Calculated properties

formula	space group	functional	average volume per atom [Å³/atom]	lab value
cubic tantalum dihydride (TaH₂)	Fm3̄m	DFT (r2SCAN)	7.7	-
trigonal C₁₆HgRb₄	P3̄m1	DFT (r2SCAN)	22.0	-
hexagonal AgLi₄Pd₃	P6̄m2	DFT (r2SCAN)	14.3	-
α-stannous selenide	Pnma	optB86b-vdW	27.0	SnSe (Fm-3m): volume = 27.27 Å³/atom (diffraction)
orthorhombic GeLiPdRh	Pnma	DFT (r2SCAN)	13.1	-
Li8OF3	R-3m	DFT-PBE	12.7	-
WTcSb	F-43m	DFT (r2SCAN)	19.1	-
matlockite-type bismuth(III) oxyiodide	-	r²SCAN+D4	24.9	volume = 24.16 Å³/atom (diffraction)
cubic Ca₂MgTl	Fm3̄m	DFT (r2SCAN)	29.1	-
tetragonal BaCoH₆Na	P4/nmm	DFT (r2SCAN)	12.0	-
trigonal dipotassium hexafluorostannate (K₂SnF₆)	P3̄m1	DFT (r2SCAN)	15.2	-
orthorhombic Sn₂Y	Cmcm	DFT (r2SCAN)	26.4	-